Computed values

HSE06@PBE run on hexagonal SrIn2P2 (No. 194), +3% uniaxial strain along [0001] finished: computed band gap = 1.15 eV
PBEsol run on monoclinic HfMo2N3 (No. 12), +0.8% biaxial strain in the (010) plane finished: computed band gap = 0.00 eV
PBE run on W4GeSi7 (Pm), +1.6% biaxial strain in the (001) plane, other dimensions held finished: computed band gap = 0.00 eV
HSE03 run on trigonal In2GaAlSb4 (No. 156), +2.4% biaxial strain in the (0001) plane, other dimensions held finished: computed band gap = 0.00 eV
HSE06 run on cubic gold monoiodide (AuI) (No. 216) finished: computed band gap = 0.23 eV
B3LYP run on wurtzite gallium(III) antimonide finished: computed band gap = 0.95 eV [observed: GaSb (P63mc): band gap = 0.84 eV (nanostructure, monochromated valence EELS onset)]
PBEsol+D3(BJ) run on trigonal InGaNSb (No. 156) finished: computed band gap = 0.00 eV
HSE06@PBE run on hexagonal PbSi2C3 (No. 186) finished: computed band gap = 1.25 eV
LDA run on zincblende beryllium sulphide (No. 216), +0.75% uniaxial strain along [001] finished: computed band gap = 2.78 eV [observed: unstrained BeS (F-43m): band gap = 5.5 eV]
HSE06@PBE run on tetragonal Ag5FCl4 (No. 139), +3% biaxial strain in the (100) plane finished: computed band gap = 1.60 eV
GFN1-xTB (tight binding) run on monoclinic carborundum (SiC) (No. 8), -0.8% uniaxial strain along [010] (remark: doubtful: it relaxed to a cell whose proportions differ from the given one's by over 8%) finished: computed band gap = 0.00 eV [observed: unstrained SiC (6H, P63mc): band gap = 2.9 eV (298 K)]
HSE06@PBE run on Mg2GeSiO6 (R3) finished: computed band gap = 6.20 eV
LDA run on cubic CaMgS2 (No. 227) finished: computed band gap = 2.49 eV
HSEsol run on cubic barium titanium oxide (No. 221) finished: computed band gap = 3.15 eV [observed: band gap = 3.41 eV (thermal gap from high-temperature equilibrium conductivity (above 600 C), conductivity minimum vs PO2)]
PBEsol+D3 run on cubic Ga4PN3 (No. 215), on the lattice of Ga4AsN3 finished: computed band gap = 0.00 eV
revTPSS run on cubic Sc3BSn (No. 221) finished: computed band gap = 0.00 eV
PBEsol run on AuGaAlSb3 (Imm2) finished: computed band gap = 0.00 eV
AM05 run on Ba5In4S7Te4 (Imm2) finished: computed band gap = 1.25 eV [observed: band gap = 2.13 eV (optical absorption edge)]
LDA run on tetragonal W3Ge2Si4 (No. 139), +2.25% biaxial strain in the (001) plane, other dimensions held finished: computed band gap = 0.00 eV
GW (G0W0 from PBE) run on orthorhombic CdTiO2Cl2 (No. 25) finished: computed band gap = 4.17 eV
HSE06 run on orthorhombic lead zirconate titanate 50/50 (Pb2ZrTiO6) (No. 25) finished: computed band gap = 3.44 eV
HSE06@PBE run on tetragonal Hf2SnSiO8 (No. 119), +1% biaxial strain in the (100) plane finished: computed band gap = 4.79 eV
PBEsol run on In3AlP4 (R3m), +1% biaxial strain in the (0001) plane finished: computed band gap = 0.95 eV [observed: In3AlP4 (alloy, P63mc): band gap = 2.05 eV (nanostructure, 300 K, cathodoluminescence)]
optB88-vdW run on monoclinic HfPtS4 (No. 10), -0.8% biaxial strain in the (001) plane finished: computed band gap = 0.62 eV